Simulation summary

Compound	Space group	System	experimental value	Method	Remark	Calculated band gap [eV]
BaAg2S2	P-3m1, no. 164	-	-	r2SCAN+D3(BJ)	-	1.36
NbMo2Cu	P4/mmm	-	-	PBEsol+SOC	-	0.00
LiRb2N	P-4m2	-	-	mTASK	-	0.00
ordered Mg0.25Zn0.75S0.5Se0.5	R3m, no. 160	+1% [0001] uniaxial strain, lateral dimensions fixed	-	HSE06 hybrid DFT	-	2.58
Hf3PtS3Se5	P3m1, no. 156	-	-	rev-vdW-DF2	doubtful: the gap is so narrow that the bands may be crossed or inverted	0.12
ordered CuAl0.5Ga0.5Cl4	C2, no. 5	-	-	HSE06 hybrid DFT	-	4.13
TaMo8	I4/mmm	+1.5% shear strain between [001] and [100]	-	DFT (PBEsol)	-	0.00
Ti4Cr	I4/m, no. 87	-	-	vdW-DF-C09	-	0.00
CaInSnH	P3m1, no. 156	-	-	DFT-LDA	doubtful: the gap is so narrow that the bands may be crossed or inverted	0.10
ordered CaS0.75Se0.25	P4/mmm, no. 123	pressure: 1 GPa	-	DFT (PBEsol)	-	1.98
PtNi2Ga3	P4/mmm	-	-	BEEF-vdW	-	0.00
In2SnSTe2	P3m1	on the lattice of In2GeSTe2	-	r2SCAN+rVV10	-	0.00
A15 Nb3Sn	Pm-3n	-1% uniaxial strain along [111]	unstrained Nb3Sn (A15, Pm-3n): band gap 0 eV (a metal, no gap)	rSCAN	-	0.00
ScAgCuGa	F-43m, no. 216	-	-	LDA (VWN)	-	0.00
B3As2Sb	I-4m2, no. 119	(001) in-plane biaxial strain of -1%	-	evGW0@r2SCAN	-	1.43
BP	P-6m2, no. 187	-	BP (F-43m): band gap 2.0 eV (300 K)	DFT (PBEsol)	-	0.00
L10 AuCu	P4/mmm, no. 123	uniaxial strain ∥ [100]: +2%	-	DFT (PBEsol)	-	0.00
SrCuO2	Cmcm	at 2.5 GPa	SrCuO2 (Cmcm): optical gap 1.42 eV (roughly, for light polarised along the Cu–O chains, at 300 K, by optical absorption and photoreflectance, on a single crystal)	PBEsol+DMFT	-	1.69
BeHg3Te4	P3m1, no. 156	-	-	HSE06 hybrid DFT	-	0.43
CsSbCl6	R-3, no. 148	(0001) in-plane biaxial strain of -2.4%	-	DFT-LDA	-	1.32
Hf3Rh3Ni2B	P-62m, no. 189	-	-	DFT (PBEsol)	-	0.00
SrAg2S2	I4_1/amd, no. 141	-	-	HSE06 hybrid DFT	-	3.08
InAl5AsSb5	P3m1	+3% biaxial strain in the (11-20) plane, other dimensions held	-	HSE06 hybrid DFT	-	0.82
LaYInAl	F-43m	-	-	DFT (PBEsol)	-	0.00